r²SCAN run on AlB2-type YB2 [P6/mmm], +2% uniaxial strain along [11-20] finished: volume = 12 Å³/atom; vs measured: unstrained YB2 (P6/mmm): volume 11.98 Å³/atom (diffraction)
MACE-MPA-0 (machine-learned potential) run on B2PSb [R3m], -3% uniaxial strain along [0001] finished: volume = 15 Å³/atom
GGA-PBE run on AuPd2Sn [P-6m2] finished: volume = 19 Å³/atom
GGA-PBEsol run on LiMgPtSn [F-43m] finished: volume = 16 Å³/atom; vs measured: volume 16.36 Å³/atom (diffraction)